First-principles data

When Ba3Sn2As4 (P21/c) is measured, the volume is 32.65 Å³/atom (diffraction). Calculations on Ba3Sn2As4 in P2/m with r2SCAN meta-GGA yield a volume per atom of 33.2 Å^3/atom. Calculations on the copper gallium oxide CuGaO3 in C2/m with r2SCAN meta-GGA yield a computed Eg of 0.51 eV.